tetragonal SiP (P4/m, No. 83); HSE06; calculated band gap E<sub>g</sub> 1.87 eV [experiment: SiP (Cmc21): band gap = 1.71 eV]
Ba8Ga4HfO24Te2Ti (R-3m); HSE06; calculated band gap E<sub>g</sub> 4.80 eV
Pd2Te3S (P63mc); r2SCAN+rVV10; calculated band gap E<sub>g</sub> 0.00 eV
rock-salt ThC (Fm-3m); r2SCAN+rVV10; calculated band gap E<sub>g</sub> 0.00 eV [experiment: band gap = 0 eV (a metal, no gap)]
orthorhombic AlBeZnPN<sub>4</sub> (Pna2<sub>1</sub>, No. 33); DD-r2SCANH with spin-orbit coupling; calculated band gap E<sub>g</sub> 6.68 eV
triclinic Hf<sub>2</sub>PbO<sub>5</sub> (P-1, No. 2); HSE06; calculated band gap E<sub>g</sub> 3.81 eV
YbGeF6 (R-3); HSE06; calculated band gap E<sub>g</sub> 1.55 eV
triclinic Sc<sub>7</sub>Au<sub>6</sub>AgO<sub>14</sub> (P-1, No. 2); HSE06; calculated band gap E<sub>g</sub> 3.10 eV
Mg8Zn8Sn8Ge8AsN31 (P1); r²SCAN; calculated band gap E<sub>g</sub> 1.36 eV
tetragonal InCd<sub>2</sub>LiTe<sub>4</sub> (I-4, No. 82); HSE06+D3; calculated band gap E<sub>g</sub> 1.98 eV
monoclinic OsTl<sub>2</sub>O<sub>5</sub> (P2<sub>1</sub>/c, No. 14); HSE06; calculated band gap E<sub>g</sub> 1.45 eV
cubic Si<sub>3</sub>As<sub>4</sub> (P-43m, No. 215); HSE06; calculated band gap E<sub>g</sub> 0.91 eV
rhombohedral NiMg<sub>4</sub>Te<sub>4</sub> (R3m, No. 160); HSE06; calculated band gap E<sub>g</sub> 1.42 eV
monoclinic Hf<sub>4</sub>Au<sub>3</sub>K<sub>5</sub>O<sub>12</sub> (C2/m, No. 12); r²SCAN; calculated band gap E<sub>g</sub> 2.52 eV
triclinic V<sub>7</sub>SiO<sub>20</sub> (P1, No. 1); r2SCANh; calculated band gap E<sub>g</sub> 2.56 eV
monoclinic Ba<sub>8</sub>IrV<sub>15</sub>O<sub>64</sub>Se<sub>8</sub> (Pm, No. 6); HSE06; calculated band gap E<sub>g</sub> 1.94 eV
monoclinic TiAu<sub>2</sub>SrO<sub>4</sub> (C2/c, No. 15); HSE06; calculated band gap E<sub>g</sub> 2.60 eV
monoclinic GaBa<sub>3</sub>N<sub>3</sub> (P2<sub>1</sub>/c, No. 14); r2SCAN+rVV10; calculated band gap E<sub>g</sub> 1.72 eV
monoclinic GaZnCuSe<sub>3</sub> (Cm, No. 8); HSE06; calculated band gap E<sub>g</sub> 1.16 eV
antiperovskite Sr3SnO (Pm-3m), start: HSE06; GW (G0W0 from HSE06); calculated band gap E<sub>g</sub> 0.37 eV
LiNi8Ga3O16 (P-4m2); r²SCAN; calculated band gap E<sub>g</sub> 0.00 eV
orthorhombic HgBrCl (Pnma, No. 62); HSE06; calculated band gap E<sub>g</sub> 3.50 eV
monoclinic ZnTlB<sub>5</sub>O<sub>10</sub> (P2<sub>1</sub>/c, No. 14); r²SCAN; calculated band gap E<sub>g</sub> 2.50 eV
rhombohedral Sb<sub>8</sub>O<sub>9</sub> (R3m, No. 160); DD-r2SCANH with spin-orbit coupling; calculated band gap E<sub>g</sub> 3.00 eV